DFT results

Calculations on S$_2$Se$_4$Zr$_3$ [No. 12] (constrained to the Sn$_3$S$_2$Se$_4$ lattice) with PBE+D3(BJ) (remark: without LO-TO splitting) yield a highest Γ-point phonon frequency of 289 cm⁻¹. Calculations on Mo$_6$W [No. 69] with PET-MAD-S 1.6 (machine-learned potential) (remark: without LO-TO splitting) yield a highest Γ-point phonon frequency of 216 cm⁻¹. With LDA, we obtain for ordered Mg$_{0.5}$Zn$_{0.5}$O [No. 166] (under biaxial strain of -1.5% in the (0001) plane, other dimensions fixed) (remark: without LO-TO splitting) a highest Γ-point phonon frequency of 574 cm⁻¹. With LDA, we obtain for ordered Hf$_{0.5}$Ti$_{0.5}$S$_2$ [No. 164] (+2% (0001) biaxial strain) (remark: without LO-TO splitting) a highest Γ-point phonon frequency of 344 cm⁻¹. With PET-OMat-S (machine-learned potential), we obtain for IrLaSi$_3$ [No. 107] (-3% (001) biaxial strain) (remark: without LO-TO splitting) a highest Γ-point phonon frequency of 393 cm⁻¹. With PET-OMat-S (machine-learned potential), we obtain for NbO$_8$Ti$_2$V [No. 35] (remark: without LO-TO splitting) a highest Γ-point phonon frequency of 783 cm⁻¹. With PBE, we obtain for NiRu [No. 123] (constrained to the RuIr lattice) (remark: without LO-TO splitting) a highest Γ-point phonon frequency of 137 cm⁻¹. With Tersoff (force field), we obtain for GeSi$_2$ [No. 119] (-1% (001) biaxial strain) (remark: without LO-TO splitting) a highest Γ-point phonon frequency of 522 cm⁻¹. Calculations on zinc-blende Si$_{0.5}$Ge$_{0.5}$ [No. 216] (+2.4% (110) biaxial strain) with PBE (remark: without LO-TO splitting) yield a highest Γ-point phonon frequency of 392 cm⁻¹. Experiment gives Si0.5Ge0.5 (diamond-type random alloy, Fd-3m) a highest zone-centre phonon of 490 cm⁻¹ (film, 300 K, Raman scattering). Calculations on CMg$_2$Na$_2$S [No. 99] with PET-MAD-S 1.6 (machine-learned potential) (remark: without LO-TO splitting) yield a highest Γ-point phonon frequency of 523 cm⁻¹. With PBEsol, we obtain for half-Heusler AsCoTi [No. 216] (remark: without LO-TO splitting) a highest Γ-point phonon frequency of 294 cm⁻¹. Calculations on ordered Sn$_{0.25}$Si$_{0.75}$ [No. 160] (+1.5% axial strain in the [0001] direction) with RPBE (remark: without LO-TO splitting) yield a highest Γ-point phonon frequency of 447 cm⁻¹. With PBE, we obtain for Al$_2$BiLuO$_6$ [No. 123] (at 7.5 GPa) (remark: without LO-TO splitting) a highest Γ-point phonon frequency of 817 cm⁻¹. With rev-vdW-DF2, we obtain for AlBN$_2$ [No. 59] (at 6 GPa) (remark: without LO-TO splitting) a highest Γ-point phonon frequency of 1224 cm⁻¹. With r²SCAN, we obtain for AlBaLaO$_4$ [No. 107] (remark: without LO-TO splitting) a highest Γ-point phonon frequency of 591 cm⁻¹. Calculations on L12 FePt3 [Pm-3m] with CHGNet 0.3.0 (machine-learned potential) (remark: not the ground state; without LO-TO splitting) yield a highest Γ-point phonon frequency of 148 cm⁻¹. Calculations on ordered CuTe$_{0.5}$Se$_{0.5}$ [No. 156] with MACE-MPA-0 (machine-learned potential) (remark: without LO-TO splitting) yield a highest Γ-point phonon frequency of 214 cm⁻¹. With MACE-MPA-0 (machine-learned potential), we obtain for H2Cd2SiO5 [Imm2] (remark: without LO-TO splitting) a highest Γ-point phonon frequency of 3633 cm⁻¹. Calculations on Al$_2$CoRh [No. 225] with r²SCAN (remark: without LO-TO splitting) yield a highest Γ-point phonon frequency of 351 cm⁻¹. With PBEsol, we obtain for chalcopyrite MgSiN2 [I-42d] (remark: without LO-TO splitting) a highest Γ-point phonon frequency of 866 cm⁻¹. Experiment gives MgSiN2 (wurtzite-derived orthorhombic, Pna21) a highest zone-centre phonon of 1026 cm⁻¹ (powder, Raman). Calculations on PdPt$_3$Sn$_4$Ti$_4$ [No. 215] (constrained to the Ti$_4$PdPt$_3$Ge$_4$ lattice) with PBEsol (remark: without LO-TO splitting) yield a highest Γ-point phonon frequency of 316 cm⁻¹. With PET-OMAD-S (machine-learned potential), we obtain for LiPd [P-6m2] (+3% biaxial strain in the (10-10) plane, other dimensions held) (remark: without LO-TO splitting) a highest Γ-point phonon frequency of 351 cm⁻¹. With r²SCAN, we obtain for FeTi [No. 221] (remark: without LO-TO splitting) a highest Γ-point phonon frequency of 260 cm⁻¹. Calculations on HfSSe [No. 156] (at 1 GPa) with PBE+D3(BJ) (remark: without LO-TO splitting) yield a highest Γ-point phonon frequency of 308 cm⁻¹.